Mn4TaS8 (C2/m) / r2SCAN (remark: the magnetic order is undecided) / maximum local magnetic moment: 4.33 μB / volume magnetization μ0M: 0.05 T / magnitude of the spin polarisation P at the Fermi energy: 46 % / FM stabilisation energy against the most favourable competing order: -22 meV per magnetic atom
RbAg3Se2 (P-3m1) / r2SCAN / heat of formation: -0.5 eV atom⁻¹
Ag5Fe3Al2S10 (Pm) / r2SCAN / maximum local magnetic moment: 3.44 μB / volume magnetization μ0M: 0.00 T / FM stabilisation energy against the most favourable competing order: -407 meV per magnetic atom
RuIrCu2Zn4 (P4/mmm) / r2SCAN / magnetic moment: 0.0 μB/atom
Hf3W2Os3 (P63/mcm) / PBE / volume per atom: 18 Å^3/atom
Ag2AcBS4 (I-42m) / DD-RSH-CAM with spin-orbit coupling / computed DD-RSH-CAM minimum direct gap minus fundamental gap: 0.00 eV
RuRh8 (Immm), ISPIN = 1 / r2SCAN / ρ_calc: 12.46 g/cm3 / energy of cohesion: 5.52 eV atom⁻¹ / DOS at the Fermi level: 1.053 per eV per atom
Ti2AgAl (P4/mmm) / r2SCAN / ρ_calc: 5.77 g/cm3 / energy relative to competing phases: 49 meV per atom / energy of cohesion: 4.16 eV atom⁻¹ / DOS at the Fermi level: 0.58 per eV per atom
Th2URe2 (P4/mbm) / r2SCAN / maximum local magnetic moment: 0.68 μB / volume magnetization μ0M: 0.00 T / magnitude of the spin polarisation P at the Fermi energy: 0.0 % / FM stabilisation energy against the most favourable competing order: -5 meV per magnetic atom
Li3MoAl2 (P4/nmm), no spin / r2SCAN / volume per atom: 18 Å^3/atom
CsKSe (F-43m) / r²SCAN+rVV10 / heat of formation: -1.3 eV atom⁻¹
hexagonal Cs2NaFeF6 / r2SCAN (remark: the magnetic order is undecided) / magnetic moment: 0.0 μB/atom
Mn4FeCo2 (I4/mmm) / r2SCAN / maximum local magnetic moment: 3.73 μB / volume magnetization μ0M: 0.00 T / magnitude of the spin polarisation P at the Fermi energy: 0.0 %
LaBr2F (P63/mmc) / r2SCAN / ρ_calc: 4.68 g/cm3 / energy relative to competing phases: -6 meV per atom / energy of cohesion: 4.92 eV atom⁻¹
KInS2 (R-3m) / r²SCAN+rVV10 / magnetic moment: 0.0 μB/atom
KCrBr3 (Pnma) / r2SCAN / maximum local magnetic moment: 3.59 μB / volume magnetization μ0M: 0.32 T / FM stabilisation energy against the most favourable competing order: 13 meV per magnetic atom
LiPrO2 (I4/mcm) / r2SCAN (remark: 4f levels left out) / computed energy gap: 1.1 eV
FeMoO4 (I-4m2) / r²SCAN+U / magnetic moment: 0.0 μB/atom
scheelite-type ThGeO4 / HSE06 / volume per atom: 13 Å^3/atom; vs measured: ThGeO4 (I41/amd): volume = 14.24 Å³/atom (diffraction)
MnSnF4 (Cc) / r2SCAN / magnetic moment: 0.0 μB/atom
Fe5CrO8 (C2/m) / r²SCAN+U / maximum local magnetic moment: 3.92 μB / volume magnetization μ0M: 0.47 T / FM stabilisation energy against the most favourable competing order: -170 meV per magnetic atom
NiMo2O7 (P21) / r2SCAN / magnetic moment: 0.0 μB/atom
Hf3AuN (R-3c) / PBE / volume per atom: 17 Å^3/atom
MnFeS2 (I-42d) / r2SCAN / volume per atom: 20 Å^3/atom
Li3Hg (P6/mmm) / r2SCAN / heat of formation: -0.2 eV atom⁻¹
LuMgRhSn (F-43m) / PBE / heat of formation: -0.5 eV atom⁻¹
LaWO3N (Ima2) / r2SCAN / heat of formation: -2.5 eV atom⁻¹
CaAlO(BO3) (Ccc2) / r2SCAN / heat of formation: -3.1 eV atom⁻¹
NaVH4 (P4mm) / r2SCAN / maximum local magnetic moment: 1.11 μB / volume magnetization μ0M: 0.00 T / magnitude of the spin polarisation P at the Fermi energy: 16 %
MgTi2Rh5Pd4 (Pmm2), compare: mixture / PBE against the same mixture / energy above the competing phase assemblage with the Perdew-Burke-Ernzerhof functional: 27 meV per atom
BeCoO2 (P41212) / a test of r²SCAN+U's magnetic order (no splitting calculated) / average altermagnetic spin splitting (HSE06): 0.000 eV
VTcF6 (R-3) / HSE06+D3 / volume per atom: 13 Å^3/atom